We ran HSE on a (100)-oriented film of Zn2Ge3O8 (about 10 Å thick (on the ordered crystal's own axes), with Mg for the outermost Zn) and found that its computed E_g (direct) is 4.529 eV.

When the (100) surface of SrO2 [Immm] (18.9 Å film) is calculated with GGA-PBEsol, the computed E_g (direct) is 1.855 eV.

When BaMgBiF [P4/nmm] is calculated with r2SCAN+D3(BJ)-ATM, the computed E_g (direct) is 1.374 eV. Experimentally, it has a band gap of 0.9 eV (LaOAgS-type (1111) tetragonal, powder, diffuse reflectance).

When BiGaO3 [Pnma] is calculated with N12-SX, the computed E_g (direct) is 4.559 eV and the orientationally averaged effective hole mass (harmonic average) is 1.236 mₑ.

When the TiSi2C3 (0 1 0) surface [Imm2] (9.6 Å film) is calculated with GW (G0W0 from r2SCAN), the computed E_g (direct) is 1.257 eV.

When the LaSnSbO6 (11-20) surface [P312] (5.3 Å film) is calculated with HSE, the computed E_g (direct) is 3.998 eV.

We ran HSE on the Cs2PtF4Cl2 (1 0 0) surface [I4/mmm] (3.5 Å film) and found that its computed E_g (direct) is 3.954 eV.

When the FrNa2AsS4 (1 0 0) surface [I-42m] (7.2 Å film) is calculated with HISS, the computed E_g (direct) is 3.924 eV.

We ran r2SCAN+rVV10 on a free-standing 2D crystal of GeBiGaTe4 [C2/m] (2 layers) and found that its computed E_g (direct) is 0.417 eV.

When the BiInSe3 (1 0 0) surface [Pnma] (4.9 Å film) is calculated with HSE, the computed E_g (direct) is 1.566 eV.

When the BaCuSeF (1 0 0) surface [P4/nmm] (8.3 Å film) is calculated with HISS+SOC, the computed E_g (direct) is 2.902 eV. Experiment gives BaCuSeF (P4/nmm) a band gap of 3.0 eV (298 K, bulk, undoped).

When a free-standing 2D crystal of Ca2HgBr6 [C2/m] (3 layers) is calculated with HSE12s+SOC, the computed E_g (direct) is 3.217 eV and the orientationally averaged effective hole mass (harmonic average) is 1.119 mₑ.

We ran r²SCAN on the Sr2VN3 (0 0 1) surface [C2/c] (18.3 Å film) and found that its computed E_g (direct) is 1.892 eV.

We ran HSE on the Hg3ZrSe2Br6 (0 0 1) surface [P2_1/c] (20.3 Å film) and found that its computed E_g (direct) is 2.340 eV.

We ran GGA-PBEsol on the K2Pd3Te4 (0 0 1) surface [Fmmm] (13.5 Å film) and found that its computed E_g (direct) is 0.497 eV.

When YAsS4 [P-1] is calculated with HSE12, the computed E_g (direct) is 2.983 eV.